Simulation summary

[r2SCAN] Ho₃Pd₄Ge₄ [Immm, orthorhombic]: electric field gradient (EFG) V_zz at palladium nuclei = -4.35 ×10²¹ V/m², η_Q(Pd) = 0.22, unsigned quadrupole coupling constant (QCC) of Pd = 69.4 MHz, highest NQR transition frequency for Pd = 20.6 MHz
[r2SCAN] Ir2CrGa [P4/mmm]: number of electrons in occupied 5d states per Ir atom = 8.0, DOS-weighted average of E − E_F over occupied Ir 5d states = -3.28 eV, number of electrons in occupied 3d states per Cr atom = 4.9, DOS-weighted average of E − E_F over occupied Cr 3d states = -2.39 eV, number of electrons in occupied 4s states per Ga atom = 1.0, DOS-weighted average of E − E_F over occupied Ga 4s states = -8.20 eV
[r2SCAN] Sr₂Cu₃Ga₄Ge [P4̄m2, tetragonal]: real relative permittivity (n² − k²) at 633 nm = -10, imaginary permittivity ε″ at 633 nm = 19
[r2SCAN] Pd₂Bi [Cmcm, orthorhombic]: real relative permittivity (n² − k²) at 633 nm = -4.0, imaginary permittivity ε″ at 633 nm = 25
[r2SCAN+U shifted to the HSE06 gap] EuNi2V2O8 [R-3]: n(0) = 2.29, ε_inf = 5.26, real refractive index (589 nm) = 2.36, long-wavelength birefringence = 0.040, birefringence (λ = 589 nm) = 0.242, direct absorption onset at α = 1 μm⁻¹ = 1.76 eV
[r2SCAN] Ti₆NiTe₂ [P6̄2m, hexagonal]: bare conduction-electron plasma energy E_p = 2.47 eV, minimum unscreened plasma energy over polarizations = 0.92 eV, position of the lowest plasmon resonance = 17.82 eV, plasmonic quality factor −ε_1/ε_2 at 633 nm = 0.05, α_s (opaque sample) = 43 %, light transmittance τ_v of a 10 nm layer = 25 %
[r2SCAN] BaZn3(BO3)2F2 [P-3]: number of electrons in occupied 2p states per O atom = 5.1, normalized first moment of the occupied O 2p projected density of states about the VBM = -3.00 eV, number of electrons in occupied 2p states per F atom = 5.8, normalized first moment of the occupied F 2p projected density of states about the VBM = -2.80 eV
[r2SCAN] CaPtGa₃ [Cmcm, orthorhombic]: absorptive part of the interband relative permittivity at 3 eV = 13, absorptive part of the interband relative permittivity at 5 eV = 6.7
[r2SCAN] KEu₂MoO₆ [C2/m, monoclinic]: unsigned quadrupole coupling constant (QCC) of Mo = 7.22 MHz, highest NQR transition frequency for Mo = 2.16 MHz
[r2SCAN] KTl [Cmce]: number of electrons in occupied 3p states per K atom = 6.0, normalized first moment of the occupied K 3p projected density of states about the VBM = -15.64 eV, number of electrons in occupied 6s states per Tl atom = 1.5, normalized first moment of the occupied Tl 6s projected density of states about the VBM = -5.80 eV, number of electrons in occupied 6p states per Tl atom = 2.1, normalized first moment of the occupied Tl 6p projected density of states about the VBM = -1.44 eV
[r2SCAN] La₈CoRh₂Ir [P2/m, monoclinic]: calculated energy band gap = 0.0 eV
[r2SCAN+U] nickel carbonate (NiCO₃) [R3̄c, rhombohedral]: largest sphere-integrated spin magnetic moment = 1.72 Bohr magnetons, average spin splitting in the highest 1 eV of occupied states = 0.050 eV, average spin splitting in the lowest 1 eV of unoccupied states = 0.014 eV, energy difference E_non-AM − E_AM between the most stable non-altermagnetic and altermagnetic orders = 1.8 meV per magnetic atom [expt.: ordered moment = 1.9 μB (for Ni, at 4.5 K, by neutron diffraction, on a powder)]
[r2SCAN+rVV10] In3Te4 [P-43m]: real relative permittivity (n² − k²) at 633 nm = 8.5, imaginary permittivity ε″ at 633 nm = 0.19
[r2SCAN+U] CuNiSnO4 [Imma]: m(Cu) = -0.62 Bohr magnetons, m(Ni) = 1.64 Bohr magnetons
[r2SCAN] La₂CoIn₈ [P4/mmm, tetragonal]: enthalpy of formation = -0.4 eV per atom
[r2SCAN] GdScGe [I4/mmm, tetragonal]: number of electrons in occupied 5d states per Gd atom = 2.1, DOS-weighted average of E − E_F over occupied Gd 5d states = -1.73 eV, number of electrons in occupied 4f states per Gd atom = 7.0, DOS-weighted average of E − E_F over occupied Gd 4f states = -5.44 eV, number of electrons in occupied 3d states per Sc atom = 1.8, DOS-weighted average of E − E_F over occupied Sc 3d states = -1.55 eV